Computed values

Calculations on Cd₆SSe₃Te₂ [C2, monoclinic] with SevenNet-l3i5+D3(BJ) (machine-learned potential) yield a cell volume per atom of 29.9 A^3/atom. With PET-OMAD-S (machine-learned potential), we obtain for W8NbMo [P-1] (-3% biaxial strain in the (001) plane) a cell volume per atom of 15.4 A^3/atom. With PBEsol, we obtain for B₂Co [Pmmn, orthorhombic] a cell volume per atom of 7.6 A^3/atom. With r2SCAN, we obtain for CdO₃Ti [R3c, rhombohedral] a cell volume per atom of 11.3 A^3/atom. Experiment gives CdO3Ti (Pna21) a volume of 11.03 Å³/atom (diffraction).